Computed values

Calculations on NbTiAs in P4/nmm with DFT-r2SCAN yield a volume of 16.5 Å^3/atom.

With MACE-MPA-0 (machine-learned potential), we obtain for Hf2FeCu in P4/mmm a min. optical phonon freq. at Γ (imag. as negative) of 56.51 cm-1.

With DFT-r2SCAN, we obtain for PbPd5As in P4/mmm a reflectivity R(λ = 589 nm) of 62.98 %, a refractive index at 589 nm of 2.783, an extinction coefficient k at 589 nm of 3.970, a refractive index at 193 nm of 1.557 and an extinction coefficient k at 193 nm of 1.738.

With r2SCAN+D3(BJ), we obtain for GeF2O3S2 in P3121 a computed minimum direct band gap of 1.350 eV.

Calculations on Au4V in C2/m (+1.2% [010]/[100] shear strain) with DFT-PBEsol (remark: doubtful: the result may have an error that comes from the set-up or the analysis) yield a maximum site-projected spin moment of 2.017 μB. As measured, unstrained Au4V (I4/m) has an ordered moment of 1 μB (for V, pulsed-field magnetization).

With r2SCAN+rVV10, we obtain for MoOF4 in C2/c a volume of 13.9 Å^3/atom. When MoOF4 (P21/c) is measured, the volume is 15.25 Å³/atom (diffraction).

Calculations on stannite-type HgCu2SiTe4 with evGW@r2SCAN yield a computed minimum direct band gap of 0.563 eV.

Calculations on HfTiMn3Ge4 in Fmm2 with MACE-MPA-0 (machine-learned potential) (remark: without LO-TO splitting) yield a highest-frequency Γ mode without LO–TO splitting of 287 cm-1.

With rVV10, we obtain for LaY4 in R-3m a computed energy gap of 0.00 eV.

Calculations on NiBa4AsO8 in Cmmm with PBEsol+DMFT yield a computed energy gap of 0.47 eV.

Calculations on Cu2MgGeSe4 in I-42m with DFT-r2SCAN yield an enthalpy of formation of -0.59 eV/atom.

With DFT-r2SCAN, we obtain for MoW5N6 in P3m1 (biaxially strained by -2% in the (0001) plane) a density of states within about 0.4 eV of the Fermi energy of 0.621 states/eV per atom, a strain energy of 14.06 meV atom⁻¹ and an average of the two in-plane principal stresses (tension taken as positive) of -10.06 GPa.

With HSE06+D3(BJ), we obtain for C5H4N2O2 in P21/m a computed energy gap of 4.41 eV.

Calculations on tellurobismuthite (Bi2Te3) with HISS yield a computed energy gap of 0.94 eV. As measured, it has a band gap of 0.13 eV (tetradymite-type, 300 K).

With DFT-HSE06, we obtain for GaTa8P3 in P422 (remark: doubtful: it includes the strain energy of another functional's geometry) an enthalpy of formation of -0.67 eV/atom.

With DFT-PBEsol, we obtain for Pt12Zn3Mn in Im-3m a stiffness matrix element C44 of 111.3 GPa, a maximum site-projected spin moment of 3.592 μB, a ν_H of 0.344, an isotropic aggregate V_P of 4.413 km s⁻¹, a v_t (polycrystal) of 2.151 km s⁻¹ and an elastic Debye temperature θ_D of 295.0 K.